Ge2 Nb1 Si4 Ta2 (Fmm2) | vdW-DF3-opt1 | mean atomic volume: 15.2 Å3/atom
As2 Ca3 Mg1 N2 Zn2 (Pm) | HSE06 | onset of the high-absorption region (α ≥ 10/μm): 2.643 eV | optical reflectance for 589 nm light: 28.25 % | index of refraction at 589 nm: 3.265 | absorption index k at 589 nm: 0.109 | index of refraction at 193 nm: 1.658 | absorption index k at 193 nm: 1.795
Cs2RhF5 (P4/mmm) | SevenNet-0 (machine-learned potential) | elastic stiffness constant C44: 10.98 GPa | polycrystalline Poisson's ratio ν (Hill average): 0.279 | polycrystalline longitudinal sound velocity: 3.044 km s⁻¹ | aggregate shear-wave velocity V_S: 1.684 km s⁻¹ | Debye temperature from elastic constants: 197.4 K
21R-silicon carbide, at a pressure of 2 GPa | revTPSS | CBM effective mass: 0.48 m₀ [experimental value: SiC (alpha, wurtzite, P63mc) at ambient pressure: electron mass = 0.6 m_e (300 K)]
C8H8N4O2 (P2_1/c), at a pressure of 0.5 GPa | rVV10 | mean atomic volume: 8.5 Å3/atom [experimental value: C8H8N4O2 (P21/c) at ambient pressure: volume = 8.95 Å³/atom (100 K, diffraction)]
Al5 As5 Sc1 Se1 (P1) | r2SCAN | mean atomic volume: 18.8 Å3/atom
hafnium titanium chromium nitride (Hf2Ti2Cr3N7) (R3m) | PBEsol | a: 3.057 Å | unit-cell parameter c: 49.35 Å | density ρ: 8.812 g/cm^3 | mean nearest-neighbour (NN) spacing: 2.097 Å | minimum distance from Cr to its nearest neighbors: 2.051 Å | first-shell Cr bond distance (max.): 2.105 Å
Ba2TiNbO6 (P4/mmm) | MACE-MPA-0 (machine-learned potential) | frequency of the lowest Γ-point optical mode (negative values denote imaginary frequencies): -98.75 cm⁻¹
CaYB2S6 (R-3), at 2 GPa | LDA | mean density of states in a window of roughly ±0.2 eV centred on E_F: 0.684 states/eV per atom
chromium tungsten nitride (CrWN2) (R3m), two-up, one-down spin sequence | HSE06 | magnetic moment: 0.25 Bohr magnetons per atom
LiAgWO4 (I-4) | PBEsol | heat of formation: -1.72 eV/atom
cerium copper silicide (CeCu2Si2) (I4/mmm), at a pressure of 12 GPa | SCAN | mean atomic volume: 14.6 Å3/atom [experimental value: CeCu2Si2 (I4/mmm) at ambient pressure: volume = 16.59 Å³/atom (198 K, diffraction)]